Q: What does r²SCAN give for CoNi3Mn4 (Im-3m)?
A: The cell volume per atom is 12.2 Å3/atom.

Q: What does vdW-DF3-opt2 give for MnP-type WP (Pnma) (biaxial ε∥ = +3%, (001) plane)?
A: The cell volume per atom is 15.1 Å3/atom.
Experimentally, unstrained WP (Pnma) has a volume of 14.39 Å³/atom (diffraction).

Task: estimate the rVV10 result for Nb2PdS4Se2 (C2/m) (-0.5% [010] uniaxial strain).
Answer: cell volume per atom 20.8 Å3/atom

Task: estimate the PBEsol result for WTa (Cmmm).
Answer: cell volume per atom 16.5 Å3/atom

Task: estimate the r2SCAN+rVV10 result for TaPtPd4 (P2/m).
Answer: cell volume per atom 15.1 Å3/atom

Q: What does PET-OMAD-S (machine-learned potential) give for In5NP3As (Imm2)?
A: The cell volume per atom is 23.6 Å3/atom.

Task: estimate the SevenNet-l3i5 (machine-learned potential) result for WTa5 (P-3m1) (at 4 GPa).
Answer: cell volume per atom 17.7 Å3/atom

Task: estimate the vdW-DF2 result for La6InAgZn4 (I4/mmm) (+2.4% uniaxial strain along [001]).
Answer: cell volume per atom 30.4 Å3/atom

Task: estimate the PBEsol result for Sn2Co (I4/mcm) (-1.2% [100] uniaxial strain).
Answer: cell volume per atom 17.6 Å3/atom
Experiment gives unstrained Sn2Co (I4/mcm) a volume of 18.42 Å³/atom (diffraction).

Task: estimate the PET-MAD-S 1.6 (machine-learned potential) result for VMgGe (P4/nmm) (at 6 GPa).
Answer: cell volume per atom 15.9 Å3/atom

Q: What does r2SCAN+D3(BJ) give for SiSe2 (Ibam) (at 2 GPa)?
A: The cell volume per atom is 25.1 Å3/atom.
Experimentally, SiSe2 (Ibam) at ambient pressure has a volume of 28.28 Å³/atom (diffraction).

Task: estimate the r²SCAN result for Pb4CGe3 (P-4m2) (biaxial ε∥ = -1.5%, (001) plane).
Answer: cell volume per atom 28.0 Å3/atom

Task: estimate the PET-MAD-S 1.6 (machine-learned potential) result for AgBSe2 (Cc) (at 2 GPa).
Answer: cell volume per atom 21.5 Å3/atom

Task: estimate the r²SCAN result for TiNi2Si2 (I4/mmm).
Answer: cell volume per atom 12.7 Å3/atom

Task: estimate the MACE-MPA-0 (machine-learned potential) result for Ga2RhMg3 (Immm) (-1% [100] uniaxial strain) (remark: doubtful: it relaxed to a cell whose proportions differ from the given one's by over 8%).
Answer: cell volume per atom 18.3 Å3/atom

Q: What does HSE06 give for VSc3N4 (Cmmm)?
A: The cell volume per atom is 10.7 Å3/atom.